First-principles data

Task: estimate the DFT-LDA result for Cs5RbAu2Ge8 in Pm.
Answer: cell volume per atom 32.8 Å³/atom

Q: What does MACE-MPA-0 (machine-learned potential) give for BPS2O2 in C2?
A: The cell volume per atom is 15.5 Å³/atom.

Task: estimate the DFT-LDA result for Au2PbP2 in Cmcm.
Answer: cell volume per atom 20.2 Å³/atom
When it is measured, the volume is 20.64 Å³/atom (diffraction).

Task: estimate the SevenNet-l3i5+D3(BJ) (machine-learned potential) result for SnSiO4 in C2.
Answer: cell volume per atom 17.4 Å³/atom

Q: What does DFT (PBEsol) give for PtNiSi2 in Pmc21?
A: The cell volume per atom is 13.3 Å³/atom.

Q: What does MACE-MPA-0 (machine-learned potential) give for PtRhNiAl3 in P4mm?
A: The cell volume per atom is 13.4 Å³/atom.

Q: What does SevenNet-0 (machine-learned potential) give for TiSiC2 in P63mc?
A: The cell volume per atom is 11.6 Å³/atom.

Q: What does DFT (PBEsol) give for KInTe2 in I4/mcm?
A: The cell volume per atom is 33.3 Å³/atom.
In the lab, KInTe2 (I4/mcm) shows a volume of 33.78 Å³/atom (296 K, diffraction).

Q: What does DFT (PBEsol) give for L12 AlCu3 in Pm-3m?
A: The cell volume per atom is 12.1 Å³/atom.

Task: estimate the DFT (PBEsol) result for MgZnO2 in P4/mmm.
Answer: cell volume per atom 9.5 Å³/atom

Q: What does PET-OMat-S (machine-learned potential) give for alpha-LiAlO2 in R-3m?
A: The cell volume per atom is 8.3 Å³/atom.
Experimentally, LiAlO2 (P41212) has a volume of 10.43 Å³/atom (345 K, diffraction).

Task: estimate the PBE+D3(BJ) result for PtS2 in P-3m1.
Answer: cell volume per atom 17.3 Å³/atom
Measurements on it find a volume of 18.26 Å³/atom (diffraction).

Q: What does PET-OMat-S (machine-learned potential) give for Mg3ZnO4 in R-3m?
A: The cell volume per atom is 9.8 Å³/atom.

Q: What does DFT-LDA give for ScInSi2O7 in C2?
A: The cell volume per atom is 11.5 Å³/atom.

Q: What does MACE-MPA-0 (machine-learned potential) give for In5GaAs2N4 in Cm?
A: The cell volume per atom is 18.8 Å³/atom.

Q: What does SevenNet-l3i5+D3(BJ) (machine-learned potential) give for InGaAl2O6 in R3?
A: The cell volume per atom is 9.9 Å³/atom.

Q: What does PET-OMat-S (machine-learned potential) give for TiGeSi in Fdd2?
A: The cell volume per atom is 15.2 Å³/atom.

Task: estimate the DFT (r2SCAN) result for HfTiO4 in Pmmm.
Answer: cell volume per atom 11.5 Å³/atom

Task: estimate the DFT (PBE) result for Na3TaNb2O9 in P-3m1.
Answer: cell volume per atom 12.6 Å³/atom

Task: estimate the PET-OMat-S (machine-learned potential) result for Mg3Au in P-3c1.
Answer: cell volume per atom 20.3 Å³/atom
Measurements on it find a volume of 19.73 Å³/atom (diffraction).

Task: estimate the PET-OMAD-S (machine-learned potential) result for Cd2SSe in R-3m.
Answer: cell volume per atom 21.0 Å³/atom

Q: What does DFT-LDA give for CaSiGe in R3m?
A: The cell volume per atom is 22.0 Å³/atom.

Task: estimate the SevenNet-l3i5 (machine-learned potential) result for orthorhombic perovskite SrHfO3 in Pnma.
Answer: cell volume per atom 13.9 Å³/atom

Task: estimate the DFT-LDA result for Hf2TiS6 in C2/m.
Answer: cell volume per atom 19.6 Å³/atom